half-Heusler ZnLiP (110) (10.2 Å film) was studied in PBE+D3(BJ) (remark: doubtful: it includes the strain energy of another functional's geometry), where its surface energy per unit area equals 0.9 J/m2.

Within DFT (PBEsol), trigonal Al2CS in P3m1 is found to have an elastic stiffness coefficient c13 of 32.69 GPa, an elastic stiffness coefficient c33 of 170.8 GPa, an elastic stiffness coefficient c44 of 39.00 GPa, a Hill-averaged Poisson ratio of 0.246, a v_L (polycrystal) of 8.146 km s⁻¹ and a polycrystalline shear wave velocity of 4.729 km s⁻¹.

Within r2SCAN meta-GGA, monoclinic Ir2Fe2LaAs12 in C2/m is found to have a DOS within ~0.4 eV of E_F of 0.278 states/eV per atom.

Within PW91, a substitutional nitrogen impurity at the oxygen site (site 2 of 4) in monoclinic Ca2GeO4 in P2_1/c (1 in 16) is found to have a cell spin magnetic moment of 1 μB and a largest on-site spin moment of 0.527 μB.

orthorhombic CoMgO2 (100) in Pmn2_1 (4.9 Å film) was studied in r2SCAN meta-GGA (remark: not the ground state), where its IP equals 4.0 eV.

Within r2SCAN meta-GGA, a neutral S-on-P antisite in NbPS in Immm (30-atom cell) is found to have an average nearest-neighbor outward relaxation at the defect site of 0.034 Å and a maximum change in position of a host atom of 0.120 Å.

Within DFT (PBEsol), a substitutional magnesium impurity at the lithium site (site 2 of 3) in tetragonal Li6O2ClBr in P4/mmm (1 in 18) is found to have a substitution energy E_sub of 2.4 eV.

Hg2Zn4Se5Te in P3m1 was studied in DFT (PBEsol), where its elastic stiffness coefficient c33 equals 107.8 GPa, its elastic stiffness coefficient c44 equals 16.79 GPa and its Hill-averaged Poisson ratio equals 0.342.

orthorhombic Ni2PtFe (110) in Pmmm (4.2 Å film) was studied in DFT (PBE), where its DOS within ~0.2 eV of E_F equals 1.075 states/eV per atom, its spin polarization P close to the Fermi level equals -59.66 % and its largest on-site spin moment equals 3.047 μB.

A freestanding sheet of beta-InSe (1 layer) was studied in PBE+D3(BJ), where its average nearest-neighbor distance ⟨d_NN⟩ equals 2.663 Å, its thickness t measured between outermost atomic centres equals 5.390 Å and its lattice parameter a equals 4.027 Å.

trigonal Mo2W in P-3m1 was studied in PET-OMAD-S (machine-learned potential), where its cell volume per atom equals 15 Å3/atom.

Within DFT-LDA, trigonal Pb2Al2La (10-11) in P-3m1 (10.9 Å film) is found to have an electron work function of 4.1 eV.

Within DFT (PBE), tetragonal ReAgO4 in I4_1/a is found to have a density of 6.578 g/cc and a lattice parameter a of 5.587 Å. As measured, it has a density of 7.05 g/cm³ (298 K) and a = 5.372, c = 11.793 Å (297 K, diffraction).

The (0001) facet of corundum (Al2O3) (6.6 Å film) was studied in r2SCAN+D4, where its calculated minimum vertical band gap equals 5.754 eV. Experiment gives bulk Al2O3 (hR10, R-3c) a band gap of 8.7 eV (ceramic, >99% purity).

Within DFT (PBE), monoclinic Ni3Se4 (001) (10.5 Å film) is found to have a DOS within ~0.2 eV of E_F of 0.680 states/eV per atom.

Within DFT (PBEsol), a substitutional lead impurity at the indium site (next to 2 As and 2 P) in orthorhombic In4PAs3 in Amm2 (12.5% Pb) is found to have a lattice parameter a of 4.326 Å, a unit-cell parameter b of 8.588 Å, a unit cell dimension c of 12.19 Å, an average distance from the dopant site to its 4 nearest neighbors of 2.735 Å and a relative change in mean atomic volume of 2.794 %.

Within DFT (PBEsol), triclinic Ga4InAs2P3 in P1 is found to have a cell volume per atom of 22 Å3/atom.

Within PET-MAD-S 1.6 (machine-learned potential), orthorhombic Sn2CuAu (010) in Imm2 (5.2 Å film) is found to have a surface energy per unit area of 1.0 J/m2.

The (110) surface of rock-salt InN in Fm-3m (11.5 Å film) was studied in DFT (PBE), where its DOS within ~0.2 eV of E_F equals 0.170 states/eV per atom.

monoclinic Ga2InAlP3As in Pm was studied in GW (G0W0@PBE), where its calculated band gap equals 1.7 eV.

The (001) surface of Ta in Im-3m (10.0 Å film) was studied in EAM (force field), where its surface energy per unit area equals 2.0 J/m2. When Ta (Im-3m) is measured, the mean surface energy is 2.5 J/m² (at the melting point).

hexagonal Ta2CSe (11-20) in P-6m2 (4.8 Å film) was studied in DFT (PBE), where its surface energy per unit area equals 1.7 J/m2.

Within PBE+D4, rhombohedral CdMgTe2 (11-20) in R3m (6.9 Å film) (remark: doubtful: it includes the strain energy of another functional's geometry) is found to have a surface energy per unit area of 0.4 J/m2.

Within HSE06 hybrid DFT, a substitutional copper impurity at the magnesium site (site 2 of 3) in monoclinic ZnMg5O6 in C2/m (20% Cu) is found to have a calculated gap between the highest occupied and lowest unoccupied levels of 2.572 eV, a cell spin magnetic moment of 1 μB and a largest on-site spin moment of 0.739 μB.

Ge substituting for In (site 2 of 3) in In3GaSe3S in P3m1 (1 in 12) was studied in PET-OMat-S+D3(BJ) (machine-learned potential), where its substitution energy E_sub equals 1.0 eV.

Ca4SeO3 in Pm-3m was studied in MACE-MPA-0 (machine-learned potential), where its polycrystalline shear modulus in the Voigt-Reuss-Hill approximation equals 55.02 GPa, its aggregate Young's modulus Y (VRH) equals 136.0 GPa, its highest zone-center phonon frequency of the computed cell equals 380.2 1/cm, its Hill-averaged Poisson ratio equals 0.236, its v_L (polycrystal) equals 6.914 km s⁻¹ and its polycrystalline shear wave velocity equals 4.065 km s⁻¹.

Within SevenNet-0 (machine-learned potential), orthorhombic Ni3Cs2Se4 in Fmmm is found to have a cell volume per atom of 28 Å3/atom.

Neutral lithium in an interstitial position in trigonal MgSr2H6 in P-3m1 (27-atom cell) was studied in DFT (PBEsol) (remark: doubtful), where its cell spin magnetic moment equals 0.397 μB and its largest on-site spin moment equals 0.017 μB.

Within DFT (PBEsol), monoclinic Sn2GeSi9 in Cm is found to have a cell volume per atom of 22 Å3/atom.

orthorhombic ZrCaTe3 in Pnma was studied in DFT (PBE), where its cell volume per atom equals 31 Å3/atom.

Within RPBE, β1-ZnNi (110) in P4/mmm (9.4 Å film) is found to have a DOS within ~0.2 eV of E_F of 0.377 states/eV per atom.

Within revPBE, monoclinic InAlZn2Sc2O8 in Cm (remark: doubtful: it includes the strain energy of another functional's geometry) is found to have an enthalpy of formation of -2.2 eV per atom.